{"compound": "zinc-blende SiGe", "space_group": "F-43m, #216", "system": "+2.25% axial strain along [110] at fixed cross-section", "method": "HSE06", "theoretical electronic band gap [eV]": 0.96, "experiment": "Si0.5Ge0.5 (alloy, amorphous): optical gap 1.45 eV (film, hydrogenated a-Si,Ge:H, about 50 at.% Ge, glow discharge, Tauc plot)"}
{"compound": "BaCu₂S₂", "space_group": "I4₁/amd, #141", "method": "LDA", "theoretical electronic band gap [eV]": 1.43, "experiment": "BaCu2S2 (phase not stated): band gap 2.3 eV"}
{"compound": "Mg₂Al₂S₃Te₂", "space_group": "P-3m1, #164", "system": "at a pressure of 3 GPa", "method": "LDA", "theoretical electronic band gap [eV]": 1.91}
{"compound": "H₄SnNCl₃", "space_group": "R3, #146", "system": "at a pressure of 4.5 GPa", "method": "mTASK", "theoretical electronic band gap [eV]": 1.46}
{"compound": "CsNaHgF₆", "space_group": "P312, #149", "method": "r2SCAN+SOC", "theoretical electronic band gap [eV]": 0.00}
{"compound": "AlB₂N₂P", "space_group": "I-4m2, #119", "method": "PBEsol", "theoretical electronic band gap [eV]": 0.84}
{"compound": "SrAg₂GaSn", "space_group": "I4mm, #107", "method": "HISS", "theoretical electronic band gap [eV]": 0.00}
{"compound": "CoAl₃", "space_group": "P4/mmm, #123", "method": "WC", "theoretical electronic band gap [eV]": 0.00}
{"compound": "MgCu2Ga", "space_group": "P4/mmm", "system": "+2.4% shear strain between [100] and [001]", "method": "HISS", "theoretical electronic band gap [eV]": 0.00}
{"compound": "ScTi₂InC", "space_group": "P4/mmm, #123", "method": "rev-vdW-DF2", "theoretical electronic band gap [eV]": 0.00}
{"compound": "PtTe", "space_group": "P6₃/mmc, #194", "method": "PBEsol+SOC", "theoretical electronic band gap [eV]": 0.00, "experiment": "PtTe (R-3m): band gap 0 eV (a metal, no gap)"}
{"compound": "CsI2", "space_group": "C2/m", "system": "+6.75% shear strain between [010] and [100]", "method": "LDA", "theoretical electronic band gap [eV]": 1.47}